At the DFT (LDA) level, Tl2Cu2SnS4 (Ibam) (compare: mixture) shows a LDA equilibrium volume of 21.00 Å3/atom and a LDA formation energy of -0.311 eV/atom. Measurements on it find a volume of 22.58 Å³/atom (175 K, diffraction).
At the DFT-r2SCAN level, Hg2HfF6 (R-3) (spin polarisation off) shows a heat of formation of -2.75 eV/atom.
According to DFT-HSE06, Li2CeSe3 (Cmmm) has a theoretical energy gap of 1.44 eV.
According to DFT-r2SCAN, Fe7Ni (Im-3m) has a maximum atomic magnetic moment μ_max of 2.88 μB, a Js of 2.46 T, a magnitude of the spin polarization at the Fermi level of 15 % and an energy of the lowest non-ferromagnetic order relative to the ferromagnetic state of 170 meV per magnetic atom.
At the DFT-r2SCAN level, KYbV2O7 (C2) shows a density of 4.19 g cm⁻³, a ΔE vs. competing phases of 24 meV/atom and a cohesive energy (E_coh) of 5.72 eV/atom.
According to DFT-r2SCAN, Ru2ZnB2 (Cmmm) has a heat of formation of -0.22 eV/atom.
At the DFT-r2SCAN level, YMn4Th3N8 (P4/mmm) shows a theoretical energy gap of 0.00 eV.
According to DFT-r2SCAN, Co9Se8 (Fm-3m) has a maximum atomic magnetic moment μ_max of 1.28 μB and a magnitude of the spin polarization at the Fermi level of 18 %.
At the DFT-PBE level, ThSb (Pm-3m) shows a density of 10.21 g cm⁻³, a ΔE vs. competing phases of 95 meV/atom, a cohesive energy (E_coh) of 5.30 eV/atom and a D(EF) of 1.11 per eV per atom.
According to r2SCAN+U, Cu2NiTiO4 (P2/m) has a maximum atomic magnetic moment μ_max of 1.67 μB, a Js of 0.00 T and an energy of the lowest non-ferromagnetic order relative to the ferromagnetic state of -4 meV per magnetic atom.
At the DFT-r2SCAN level, LiLaEuCd (F-43m) shows a compression modulus of 30 GPa.
At the DFT-r2SCAN level, TlCuW2O8 (P-1) shows a density of 8.36 g cm⁻³ and a cohesive energy (E_coh) of 5.47 eV/atom.
According to DFT-PBE, Zr6NiSb2 (P-62m) has a density of 7.31 g cm⁻³, a ΔE vs. competing phases of -46 meV/atom, a cohesive energy (E_coh) of 5.85 eV/atom and a D(EF) of 0.81 per eV per atom.
According to DFT-r2SCAN, BaCd(N3)4 (I-42m) has an ion-clamped dielectric constant (r²SCAN) of 2.33.
According to r2SCAN+U, Li2SnO3 (C2/c) has a density of 5.15 g cm⁻³. Measurements on Li2SnO3 (β, C2/c) find a density of 4.98 g/cm³ (single crystal, X-ray density, X-ray diffraction).
According to r2SCAN+rVV10, AcRhPo (F-43m) has a mean atomic volume of 28.6 Å3/atom.